La3Cs3Te5S in No. 8 / DFT-LDA (remark: doubtful: it includes the strain energy of another functional's geometry) / E_f -1.5 eV atom⁻¹
magnesium actinium oxide MgAc2O4 in No. 139 / r2SCAN meta-GGA / mean atomic volume 15 Å^3/atom
Ti4RhAu7 intermetallic in No. 12 / PET-OMat-S (machine-learned potential) / polycrystalline transverse sound velocity 1.631 km/s / elastic-constant Debye temperature T_D 213.4 K
Al3Ga2P3Sb2 in No. 160 / GGA-PBEsol / E_f -0.3 eV atom⁻¹
rhombohedral perovskite lanthanum gallium oxide / MACE-MPA-0+D3(BJ) (machine-learned potential) / mean atomic volume 12 Å^3/atom [experimental value: volume 11.91 Å³/atom (diffraction)]
lanthanum sulfochloride in No. 62 / GW (G0W0 from r²SCAN) / calculated lowest direct bandgap 3.229 eV
TiWGe in P4/nmm / DFT-LDA / calculated band gap 0.0 eV
WNi2Cu in P4/mmm / r2SCAN meta-GGA / basal-plane ρλ 8.507 10⁻¹⁶ Ω m² / product of resistivity and electron mean free path along the c direction 10.25 10⁻¹⁶ Ω m²
sodium thallium iron sulfide NaTlFe2S4 in No. 5 / mTASK / calculated band gap 1.5 eV
Mg3BeS3Se in No. 160 / PET-OMat-S (machine-learned potential) (remark: without LO-TO splitting) / top zone-centre optical mode 590 cm^-1
In2Ag2SeS3 in No. 5 / r²SCAN+D4 (remark: doubtful: it includes the strain energy of another functional's geometry) / E_f -0.6 eV atom⁻¹
potassium iododichloride in No. 166 / HSE03 / CBM effective mass 0.92 mₑ
Zn2YSnN in P4/mmm / GGA-PBEsol / density of states within about 0.2 eV of the Fermi energy 0.150 states/eV per atom / isotropically averaged Drude plasma energy 3.709 eV / intraband plasma frequency ω_p (E ∥ ab) 4.064 eV / intraband plasma frequency ω_p (E ∥ c) 2.870 eV / bulk resistivity × MFP, directional mean 30.36 10⁻¹⁶ Ω m² / basal-plane ρλ 25.84 10⁻¹⁶ Ω m²
NbIrCo2 in P4/mmm, +0.8% biaxial strain in the (110) plane / GGA-PBEsol / mean atomic volume 13 Å^3/atom
mercury cadmium telluride HgCdTe2 in No. 26 / GGA-PBEsol (remark: without LO-TO splitting) / top zone-centre optical mode 150 cm^-1
InZr4B2S in No. 187 / HSE06 hybrid DFT / calculated band gap 0.0 eV